Calculated properties

scandium gallium aluminum nitride (ScGa2Al2N5) (R3m) was studied in TM, where its calculated energy gap equals 2.53 eV.
scandium indium nitride (Sc5InN6) (P2/m) was studied in DFT (r2SCAN), where its calculated energy gap equals 0.91 eV.
tantalum titanium carbide (Ta2TiC3) (Immm) was studied in DFT (r2SCAN), where its calculated energy gap equals 0.00 eV.
Within rev-vdW-DF2, In7PSb6 (I-4m2) is found to have a calculated energy gap of 0.00 eV.
Within LDA (VWN), intermetallic NbMo3Pd8 (C2/m) is found to have a calculated energy gap of 0.00 eV.
strontium titanium fluoride (SrTiF6) (Fm-3m) (using the SrSnF6 cell parameters) was studied in HSE12, where its calculated energy gap equals 7.67 eV.
Re4S5Se3 (P3m1) (using the W4S5Se3 cell parameters) was studied in HSE06+D3(BJ), where its calculated energy gap equals 0.00 eV.
SnCu4GeS6 (Cm) ((100)-plane biaxial strain: +3%, cell clamped out of plane) was studied in HSEsol, where its calculated energy gap equals 0.39 eV.
Within vdW-DF3-opt1, intermetallic TiMoPtAl (Pmmm) is found to have a calculated energy gap of 0.00 eV.
Within DFT (PBEsol), cesium tantalum nitride (CsTaN2) (I-42d) is found to have a calculated energy gap of 2.20 eV. In experiments on CsTaN2 (Fd-3m), the band gap is 2.2 eV (powder, diffuse reflectance).
Ca2SrSSe2 (Immm) (-3.6% (001) biaxial strain) was studied in QSGW, where its calculated energy gap equals 3.81 eV.
Within hybrid DFT (HSE06), Hg4CdSe4Te (I-4m2) is found to have a calculated energy gap of 0.00 eV.